Computed values

Ca2Ni3RhSi4 (P-4m2) by r²SCAN -> formation energy -0.73 eV per atom
HfCo (Immm) by r²SCAN -> formation energy -0.30 eV per atom; vs experiment: HfCo (Pm-3m): formation enthalpy = -95 kJ/mol (experimental value quoted from Guo and Kleppa)
Ni2IrZn (Cmmm) by r²SCAN -> formation energy -0.13 eV per atom
Sc5Ga2Ge (I4/mcm) by r²SCAN -> formation energy -0.67 eV per atom
Y2CuGeBi (P63/mmc) by r²SCAN -> formation energy -0.89 eV per atom
Pm5Sm3N8 (R-3m) by r²SCAN -> formation energy -1.70 eV per atom
PtAu2Al6 (Immm) by r²SCAN -> formation energy -0.66 eV per atom
K3Ag3ZnF8 (R-3m) by r²SCAN -> formation energy -2.14 eV per atom
Sr2YCu2AlO7 (Ima2) by r²SCAN+U -> formation energy -2.66 eV per atom
Mn2O(PO4) (P-1) by r²SCAN+U -> formation energy -2.29 eV per atom
Sc2HfZrAs4 (P2/m) by r²SCAN -> formation energy -1.41 eV per atom
SnGeO3 (R-3) by r²SCAN -> formation energy -1.60 eV per atom
Heusler Cu2TiIn (Fm-3m) by r²SCAN -> formation energy -0.16 eV per atom
MgAuAs (P63/mmc) by r²SCAN -> formation energy -0.27 eV per atom
BaCN2 (Pnma) by r²SCAN -> formation energy -0.94 eV per atom; vs experiment: BaCN2 (phase not stated): formation enthalpy = -266.9 kJ/mol
Si64F (P-43m) by r²SCAN -> formation energy -0.02 eV per atom
LaNi2Ga2 (I4/mmm) by r²SCAN -> formation energy -0.55 eV per atom
Zn2AuTe3 (Cc) by r²SCAN+rVV10 -> formation energy -0.28 eV per atom
RbPaWO6 (Imma) by r²SCAN -> formation energy -2.90 eV per atom
Ti2PdAs2 (P63/mmc) by r²SCAN -> formation energy -0.71 eV per atom
LaMgCu2Si2 (P-3m1) by r²SCAN -> formation energy -0.48 eV per atom
Zr2Au3 (P4/nmm) by r²SCAN -> formation energy -0.63 eV per atom
Ge2P2S6 (Pc) by r²SCAN+rVV10 -> formation energy -0.29 eV per atom
AgAuBi (P4/nmm) by r²SCAN -> formation energy 0.01 eV per atom
C8H8Cu3Na2O16 (P-1) by r²SCAN+rVV10 -> formation energy -1.03 eV per atom
Rb2La2PaSe6 (C2/m) by r²SCAN+rVV10 -> formation energy -1.95 eV per atom
Ca3DyAs3 (Cc) by r²SCAN+rVV10 -> formation energy -1.52 eV per atom
C17H17NO (P21) by r²SCAN+rVV10 -> formation energy -0.08 eV per atom
Mg9Pd11Ga4 (Cmmm) by r²SCAN -> formation energy -0.67 eV per atom
CsAuCmTe3 (Cmcm) by r²SCAN+rVV10 -> formation energy -1.04 eV per atom
Sr3YSe4 (Cmmm) by r²SCAN+rVV10 -> formation energy -2.27 eV per atom
V2Pd6Cu (Fmmm) by r²SCAN -> formation energy -0.24 eV per atom